First-principles data

According to r2SCAN+DMFT at 600 K with a fixed double counting, Ti₃InO (Pm-3m) (double counting: fixed, bands: r2scan, kelvin: 600) has a share of the density of states projected onto magnetic ions at the poorer gap edge in dynamical mean-field theory (0 if there is no gap or a wide band sets it) of 0.00 %.

At the r²SCAN level, C11b MoGe₂ shows a V/N of 15 Å³/atom. When MoGe2 (Pnma) is measured, the volume is 15.65 Å³/atom (diffraction).